1. Cs2O (R-3m): PET-OMat-S (machine-learned potential) volume per atom 39.2 A^3/atom [observed: volume = 33.10 Å³/atom (diffraction)]